{"compound": "GdScS3", "space_group": "Pnma", "measured": "a = 7.036, b = 9.457, c = 6.383 Å (diffraction, on the paper's own axes)", "method": "r²SCAN", "unit-cell parameter b [Å]": 9.523}
{"compound": "dicalcium nitride", "space_group": "R-3m", "measured": "volume 24.02 Å³/atom (298 K, diffraction)", "method": "r2SCAN+rVV10, at 300 K with vibrations", "V/N [Å3/atom]": 24.0}
{"compound": "η-TiNi3", "space_group": "P63/mmc", "measured": "formation enthalpy -33.5 kcal/mol (hexagonal, 298 K)", "method": "B3LYP", "formation enthalpy [eV/atom]": -0.48}
{"compound": "KSb5S8", "space_group": "Pc", "measured": "optical gap 1.82 eV (crystalline)", "method": "revPBE+D3", "calculated band gap Eg [eV]": 1.34}
{"compound": "Nb5Ge3", "space_group": "I4/mcm", "measured": "a = 10.148, c = 5.152 Å (α, Mo5Si3 type)", "method": "rVV10", "unit-cell edge length a [Å]": 10.279, "length of lattice vector c [Å]": 5.206}
{"compound": "CuSO4", "space_group": "Pnma", "measured": "volume 11.36 Å³/atom (diffraction)", "method": "GGA-PBEsol", "V/N [Å3/atom]": 11.4}
{"compound": "TlGaTe2", "space_group": "I4/mcm", "measured": "volume 30.48 Å³/atom (diffraction)", "method": "OFR2", "V/N [Å3/atom]": 30.2}
{"compound": "strontium magnesium fluoride", "space_group": "P21", "measured": "volume 13.31 Å³/atom (298 K, diffraction)", "method": "r²SCAN", "V/N [Å3/atom]": 13.2}
{"compound": "YCd4O(BO3)3", "space_group": "Cm", "system": "on the r2SCAN structure", "method": "GLLB-SC", "calculated band gap Eg [eV]": 4.17}
{"compound": "RbAuI3", "space_group": "C2/m", "method": "rev-vdW-DF2", "formation enthalpy [eV/atom]": -0.67}
{"compound": "cesium iodate", "space_group": "R3m", "system": "on the r2SCAN structure", "measured": "band gap 4.2 eV (powder)", "method": "G0W0@r2SCAN", "calculated band gap Eg [eV]": 5.50}
{"compound": "B2 nickel titanium", "space_group": "Pm-3m", "measured": "formation enthalpy -15.9 kcal/mol (CsCl type, 298 K)", "method": "revTPSS", "formation enthalpy [eV/atom]": -0.34}